DFT results

We ran rev-vdW-DF2 on GeO3Zn2 [No. 156] and found that its ρ is 5.178 g cm⁻³, its mean nearest-neighbour (NN) spacing is 2.012 angstrom, its unit-cell parameter a is 3.273 angstrom, its lattice parameter c is 8.691 angstrom and its mean radius of the first coordination shell around the oxygen site is 2.032 angstrom.
We ran HSE06@PBE on HfO4Zr [No. 115] ((001)-plane biaxial strain: -1%) and found that its calculated minimum direct band gap is 6.428 eV.
When 2H-cuprous aluminate is calculated with CHGNet 0.3.0 (machine-learned potential), the atomic volume is 10.2 Å^3/atom. Measurements on it find a volume of 9.99 Å³/atom (diffraction).
We ran DFT-PBEsol on C6Cr3NbTa2 [No. 47] and found that its spin polarization near the Fermi level is 39.67 % and its highest spin moment of any atom is 1.895 μB.
When O3S3V2Y2 [No. 115] is calculated with DFT-PBEsol, the atomic volume is 16.1 Å^3/atom.
We ran WC on InN (indium(III) nitride) (under uniaxial strain of +0.8% in the [0001] direction) and found that its atomic volume is 15.9 Å^3/atom. Measurements on unstrained InN (P63mc) find a volume of 15.39 Å³/atom (diffraction).
We ran PBEsol+SOC on TaW [Cmmm] (-4.5% uniaxial strain along [010]) and found that its electronic density of states near the Fermi level (within about 0.2 eV) is 0.712 states/eV per atom and its ⟨vF⟩ is 6.495 10⁵ m/s.
We ran WC on O10Ti2Zr3 [No. 139] (remark: doubtful) and found that its reciprocal of the direction-averaged inverse hole effective mass is 0.661 m0.
When ZrMo2O8 (zirconium molybdate) [No. 164] ((0001)-plane biaxial strain: -1.5%) is calculated with PET-OMat-S+D3(BJ) (machine-learned potential), the energy relative to the unstrained structure is 2.514 meV per atom and the mean in-plane normal stress in the tension-positive convention is -1.629 GPa.
When a sheet of W2Se3S (-2% biaxial strain in its plane) is calculated with PET-OMAD-S (machine-learned potential) (remark: without LO-TO splitting), the highest phonon wavenumber at q = 0 (without LO–TO splitting) is 398 cm⁻¹.
When O6Pb2RuTi [No. 87] is calculated with PBE+rVV10L, the E_f is -1.73 eV per atom.
We ran DFT-r2SCAN on O8SiSn2Zr [No. 156] and found that its CBM effective mass is 0.77 m0.
When LaO8V2Y [No. 119] (+3.38% shear, axes [110] and [001]) is calculated with DFT-PBEsol, the mean nearest-neighbour (NN) spacing is 1.821 angstrom, the distance from oxygen to the closest atom in its first coordination shell is 1.705 angstrom and the first-shell O bond distance (max.) is 1.720 angstrom.
We ran DFT-PBEsol on CNNb2 [No. 166] ((10-10)-plane biaxial strain: +1%) and found that its calculated VBM–CBM gap is 0.00 eV.
We ran HSE06@PBE on AlCl12K4Ta [No. 166] ((10-10)-plane biaxial strain: +2.4%) and found that its calculated VBM–CBM gap is 2.91 eV.
We ran revPBE on AgBr2Cu [No. 160] (+2.25% axial strain along [0001] at fixed cross-section) and found that its CBM effective mass is 0.21 m0.
We ran WC on CdCoO3 [P4/mmm] (at 8 GPa) and found that its calculated VBM–CBM gap is 0.00 eV.
When ZrWN [P3m1] is calculated with DFT-PBE, the elastic-constant Debye temperature TD is 440.7 K.
We ran MACE-MPA-0 (machine-learned potential) on InGaSb2 [P3m1] (-3.6% biaxial strain in the (10-10) plane, other dimensions held) and found that its energy relative to the unstrained structure is 29.94 meV per atom and its mean in-plane normal stress in the tension-positive convention is -4.364 GPa.
We ran DFT-PBE on GeSn2 [No. 164] (external pressure of 1.5 GPa) and found that its volume change is -3.247 %.
We ran SevenNet-0 (machine-learned potential) on KLiMn3O6 [No. 5] (external pressure of 4 GPa) and found that its atomic volume is 11.9 Å^3/atom.
When Ag6O5Pb [No. 107] (constrained to the Na6PbO5 lattice) is calculated with WC (remark: doubtful), the electronic density of states near the Fermi level (within about 0.4 eV) is 0.249 states/eV per atom.
We ran DFT-PBEsol on baddeleyite-type hafnia (remark: doubtful) and found that its reciprocal of the direction-averaged inverse hole effective mass is 2.539 m0.
We ran DFT-PBEsol on I6KPtRb [No. 216] (under uniaxial strain of -0.75% in the [111] direction) and found that its atomic volume is 37.9 Å^3/atom.